First-principles data

Crystal	Space group	Case	Functional	Remark	Result	experiment
TiVGe	Pnma, orthorhombic	(100)-oriented surface, slab thickness = 6.6 Å	r²SCAN	-	spin polarization around the Fermi energy 20.32 %; largest atomic spin magnetic moment 2.432 Bohr magnetons	-
Ti₂Co₂Cu	P4/mbm, tetragonal	-	GGA-PBEsol	-	V/N 13 A^3/atom	-
RbIrTe₂	R3̄m, rhombohedral	(112̄0)-oriented surface, slab thickness = 10.3 Å	WC	doubtful: it includes the strain energy of another functional's geometry	E_surf 0.6 J m⁻²	-
V₄Rh₄Co	I4/mmm, tetragonal	(001)-oriented surface, slab thickness = 3.6 Å	MACE-MPA-0 (machine-learned potential)	-	E_surf 2.2 J m⁻²	-
MgZr₄Rh₅	P4/mmm, tetragonal	-	r²SCAN	-	heat of formation -0.8 eV/atom	-
MnFeSi	P6̄2m, hexagonal	(101̄0)-oriented surface, slab thickness = 5.5 Å	HSEsol	doubtful: it includes the strain energy of another functional's geometry	E_surf 2.2 J m⁻²	-
Nb₅VW₄	P4/mmm, tetragonal	-	SevenNet-0 (machine-learned potential)	-	V/N 17 A^3/atom	-
Zr3TaSi2	Fmm2	(110) surface, 11.3 Å film	r²SCAN	-	vacuum work function 3.4 eV	-
ordered Cd₀.₂₅Zn₀.₇₅S	Cm, monoclinic	(010)-oriented surface, slab thickness = 5.8 Å	r²SCAN	-	calculated lowest direct bandgap 2.934 eV	Cd0.25Zn0.75S (alloy, P63mc): band gap 3.2 eV (film, optical absorption)
HfCuGeSi	P4/nmm, tetragonal	(100)-oriented surface, slab thickness = 11.1 Å	GGA-PBEsol	-	vacuum work function 4.4 eV	-
MgCdZnSe₃	Imm2, orthorhombic	(010)-oriented surface, slab thickness = 8.3 Å	PBEsol+D3	-	ionization energy 5.9 eV	-
TiI₂O₇	Cmc2₁, orthorhombic	neutral iodine interstitial (Iᵢ), calculated in a cell of 40 atoms	HSE	doubtful: the cell's symmetry or starting geometry may have kept it from a lower structure	calculated gap between the highest occupied and lowest unoccupied levels 0.000 eV	-
W₄Mo₂C₃	Cm, monoclinic	-	r²SCAN	-	density of states within about 0.4 eV of the Fermi energy 0.554 states/eV per atom	-
ZrIrSi	Pnma, orthorhombic	-	r2SCAN+rVV10	-	density of states within about 0.4 eV of the Fermi energy 0.498 states/eV per atom	-
YZr₂Co₉	R3m, rhombohedral	neutral zirconium vacancy defect (Vac_{Zr}) (16-fold site), 36-atom cell, μ_i = μ_i(pure element)	PET-OMat-S (machine-learned potential)	-	defect formation enthalpy ΔH_f 2.5 eV	-
SrV3O8	C2/m	(110) surface, 14.0 Å film	r²SCAN	-	EA 4.7 eV	-
Ag21Al2Sn	Immm	-	MACE-MPA-0 (machine-learned potential)	-	V/N 18 A^3/atom	-
Pt₈PdCu₂	C2/m, monoclinic	(001)-oriented surface, slab thickness = 11.8 Å	r2SCAN+rVV10	-	density of states within about 0.2 eV of the Fermi energy 1.162 states/eV per atom	-
BaAu₂P₄	Fddd, orthorhombic	tin on the phosphorus site (Sn_{P}), sublattice concentration 1/16	vdW-DF2	doubtful: it includes the strain energy of another functional's geometry	ΔE_sub 0.9 eV	-
TiSi2C3	P3m1	(11-20) surface, 6.3 Å film	GGA-PBEsol	-	E_surf 2.4 J m⁻²	-
Rh₂Pt₃	I4/mmm, tetragonal	neutral platinum vacancy defect (Vac_{Pt}) (next to 4 Pt and 8 Rh), Rh-rich limit, 45-atom supercell	GGA-PBEsol	-	defect formation enthalpy ΔH_f 1.5 eV	-
AgInTe2	Pna21	-	DD-RSH-CAM	-	calculated largest gap near E_F 1.229 eV; calculated gap between the highest occupied and lowest unoccupied levels 1.229 eV	AgInTe2 (I-42d): band gap 1.04 eV
SnTeS₄	Pmn2₁, orthorhombic	2D form, 1 layer thick	TPSS	-	ionization energy 6.0 eV	-
TiTaMoRu	F4̄3m, cubic	-	r²SCAN	-	density of states within about 0.4 eV of the Fermi energy 0.657 states/eV per atom	-